First-principles data

Formula & Space group & Case & observed & Method & Remark & Result \\
\hline
(11-20)-oriented vanadium aluminum carbide MAX phase surface & #194 & 4.3 Å film & - & PBEsol & - & average nearest-neighbor distance ⟨dNN⟩ 2.106 Å; vertical distance between the film's topmost and bottommost nuclei 2.927 Å; min. internuclear distance 1.918 Å \\
ordered Mg0.5Cd0.5TiO3 & #146 & zirconium atom occupying a titanium lattice site (site 1 of 2), 1 in 8 & - & PBEsol & - & theoretical width of the largest electronic gap close to EF 3.182 eV; theoretical HOMO-LUMO gap 3.182 eV \\
In2SeS & R3m & sheet, 1 layer & - & BLYP+D3(BJ) & doubtful & ionisation energy 6.0 eV \\
zinc-blende aluminum arsenide & - & - & volume = 22.67 Å³/atom (diffraction) & PET-MAD-S 1.6+D3(BJ) (machine-learned potential) & - & average volume per atom 23 Å³ per atom \\
MgCd5S3Se3 & P3m1 & neutral O interstitial, 36-atom cell & - & PBE & - & theoretical width of the largest electronic gap close to EF 0.806 eV; theoretical HOMO-LUMO gap 0.806 eV \\
(11-20)-oriented FeMnTe2 surface & #164 & 6.2 Å film & - & PBE & - & WF 4.5 eV \\
VTiSi4 & #22 & - & - & PET-MAD-S 1.6 (machine-learned potential) & - & average volume per atom 13 Å³ per atom \\
TiNbAlC & P-3m1 & Mo substituting for Ti, 1 in 8 & - & PBEsol & doubtful & substitution energy 0.6 eV \\
chalcopyrite CuInSe2 & I-42d & (110) surface, 8.3 Å film & - & PBE & - & average nearest-neighbor distance ⟨dNN⟩ 2.444 Å; vertical distance between the film's topmost and bottommost nuclei 6.734 Å; min. internuclear distance 2.345 Å \\
(11-20)-oriented wurtzite gallium phosphide surface & - & 3.8 Å film & GaP (F-43m): electron affinity = 4 eV (300 K) & RPBE+D3 & - & electron affinity χ 3.5 eV \\
Ti2CN & #12 & oxygen atom occupying a nitrogen lattice site, 12.5% O & - & vdW-DF2 & - & DOS near EF (about ±0.4 eV) 0.338 states/eV per atom \\
SnNiAg2 & #129 & - & - & WC & - & DOS near EF (about ±0.2 eV) 0.452 states/eV per atom \\